Computed values

At the DFT (PBEsol) level, TaNO in C2/m ((001)-plane biaxial strain: +0.8%) shows a volume of 14 Å³ per atom. When unstrained TaNO (C2/m) is measured, the volume is 13.51 Å³/atom (diffraction). According to DFT (PBE), V6Ni11B4C in C2/m has a volume of 10 Å³ per atom. At the PET-MAD-S 1.6 (machine-learned potential) level, W3Ge2Si4 in Fmm2 ((010)-plane biaxial strain: +1.6%) shows a volume of 14 Å³ per atom. At the r2SCAN meta-GGA level, HfV2TiSi8 in Cm ((001)-plane biaxial strain: +0.5%) shows a volume of 14 Å³ per atom. At the PET-OMAD-S+D3(BJ) (machine-learned potential) level, In2GaAlO6 in Cm (+0.8% strain applied along the [010] axis) shows a volume of 11 Å³ per atom. At the RPBE level, ZrSiC2 in P3m1 shows a volume of 14 Å³ per atom. At the rev-vdW-DF2 level, GaAl3B2N6 in Cm shows a volume of 11 Å³ per atom. According to vdW-DF, CuAu-ordered GaAlN2 in P-4m2 (-2% biaxial strain in the (001) plane) has a volume of 11 Å³ per atom.